Calculated properties

LaBi<sub>2</sub>AlO<sub>6</sub> (R3, No. 146)
functional: GGA-PBEsol
ΔH<sub>f</sub>: -2.2 eV atom⁻¹

Li<sub>2</sub>SnWO<sub>6</sub> (P4/m, No. 83), at 10 GPa
functional: GGA-PBEsol
ΔV/V: -5.699 %

Hf<sub>3</sub>ZrTi<sub>2</sub>N<sub>6</sub> (Pm, No. 6)
functional: RPBE
computed band gap: 0.0 eV

WNbIr2Co4 (Amm2)
functional: r²SCAN
electronic density of states near the Fermi level (within about 0.2 eV): 0.397 states/eV per atom
spin polarization near the Fermi level: -19.00 %
maximum spin magnetic moment on a single atom: 1.145 μB

Mg2PbSiP4 (I-4), at 10 GPa
functional: WC
computed band gap: 0.9 eV

NbSiC2 (P3m1)
functional: MACE-MPA-0 (machine-learned potential)
remark: without LO-TO splitting
highest phonon wavenumber at q = 0 (without LO–TO splitting): 528 cm^-1

NaI (Pm-3m, No. 221)
functional: GGA-PBE
electron effective mass: 0.25 mₑ

Na<sub>2</sub>MnO<sub>3</sub> (C2/m, No. 12)
functional: GGA-PBE
remark: not the ground state
cell volume per atom: 11 Å³ per atom

LaMn<sub>2</sub>Si<sub>2</sub> (I4/mmm, No. 139), +1.5% biaxial strain in the (001) plane
functional: GGA-PBEsol
unit-cell parameter a: 4.026 Å
c: 10.34 Å
crystal density: 6.046 g/cm3
mean nearest-neighbor separation: 2.524 Å
minimum distance from La to its nearest neighbors: 3.144 Å
maximum first-shell La–neighbour separation r<sub>max</sub>: 3.276 Å
expt.: unstrained LaMn2Si2 (I4/mmm): a = 4.114, c = 10.611 Å (diffraction)

PbGe<sub>7</sub> (P3m1, No. 156)
functional: GGA-PBE
incompressibility: 51 GPa

Na2Li2SeTe (P4mm)
functional: revPBE
computed lowest direct bandgap: 2.321 eV

PdBi (P6<sub>3</sub>/mmc, No. 194)
functional: LDA (VWN)
electronic density of states near the Fermi level (within about 0.2 eV): 0.504 states/eV per atom

VSnS<sub>3</sub>Se (P3m1, No. 156)
functional: PBE+D3(BJ)
unit-cell parameter a: 3.503 Å
c: 11.67 Å
crystal density: 4.618 g/cm3
mean nearest-neighbor separation: 2.489 Å

YScN2 (P4/mmm), +1.6% uniaxial strain along [110]
functional: GGA-PBE
lowest optical-branch frequency at the BZ center (negative for an imaginary mode): -204.3 cm^-1

YScAl<sub>2</sub>O<sub>6</sub> (R3, No. 146)
functional: GGA-PBEsol
cell volume per atom: 11 Å³ per atom

TiNbMo<sub>2</sub> (C2/m, No. 12)
functional: DFT-LDA
cell volume per atom: 16 Å³ per atom

LiMg2Mn3O8 (R3m), -2.4% biaxial strain in the (0001) plane
functional: GGA-PBEsol
strain perpendicular to the (0001) plane: 1.675 %

KCdSb (P4/nmm, No. 129), +0.75% uniaxial strain along [110]
functional: r2SCAN+SOC
cell volume per atom: 32 Å³ per atom

PbCr4O9 (P2/c)
functional: r²SCAN
maximum spin magnetic moment on a single atom: 2.850 μB

Cu<sub>3</sub>In<sub>2</sub>ScO<sub>6</sub> (P-3m1, No. 164)
functional: PBEsol+U
electron effective mass: 0.44 mₑ

benitoite-type BaZrSi<sub>3</sub>O<sub>9</sub>, -4.5% biaxial strain in the (0001) plane
functional: HSE
computed lowest direct bandgap: 6.755 eV

TiO<sub>2</sub> (P3<sub>2</sub>21, No. 154), on the lattice of SnO2
functional: GGA-PBE
remark: without LO-TO splitting
highest phonon wavenumber at q = 0 (without LO–TO splitting): 941 cm^-1
expt.: unstrained TiO2 (rutile, P42/mnm): highest zone-centre phonon 826 cm⁻¹ (B2g, highest Raman-active mode)

ScGaAl<sub>2</sub>N<sub>4</sub> (P4mm, No. 99), -2% uniaxial strain along [100]
functional: WC
computed band gap: 0.6 eV

Cs<sub>3</sub>K<sub>2</sub>Cl<sub>5</sub> (P4/mmm, No. 123)
functional: r2SCAN+D4
remark: doubtful: it includes the strain energy of another functional's geometry
ΔH<sub>f</sub>: -2.2 eV atom⁻¹

Hf3NbSe8 (C2/m)
functional: DFT-LDA
ΔH<sub>f</sub>: -1.1 eV atom⁻¹

PbRhAs<sub>2</sub> (R3m, No. 160), at 4 GPa
functional: GGA-PBE
remark: doubtful: it relaxed to a cell whose proportions differ from the given one's by over 8%
electronic density of states near the Fermi level (within about 0.2 eV): 0.604 states/eV per atom

2H-SnS<sub>2</sub>, -0.5% biaxial strain in the (0001) plane
functional: DFT-LDA
energy relative to the unstrained structure: 0.547 meV atom⁻¹
⟨σ<sub>∥</sub>⟩ (tension positive): -0.775 GPa

HfZrO4 (P21/m)
functional: GGA-PBEsol
θ<sub>D</sub> from the mean sound velocity: 440.8 K

BaNi<sub>2</sub>PAs (P4mm, No. 99), +1.6% uniaxial strain along [110]
functional: MACE-MPA-0 (machine-learned potential)
cell volume per atom: 19 Å³ per atom

Al2Se3 (P-3m1), +2.4% uniaxial strain along [1-100]
functional: PBE+D3(BJ)
remark: doubtful: the gap is so narrow that the bands may be inverted
m<sub>h</sub>* (harmonic average over directions): 0.374 mₑ

NaLaZr<sub>2</sub>O<sub>6</sub> (Imm2, No. 44), -1% uniaxial strain along [010]
functional: GGA-PBEsol
computed band gap: 3.8 eV

rhombohedral InGaAl2P4 (R3m)
functional: GW (G0W0 from PBE)
computed band gap: 1.9 eV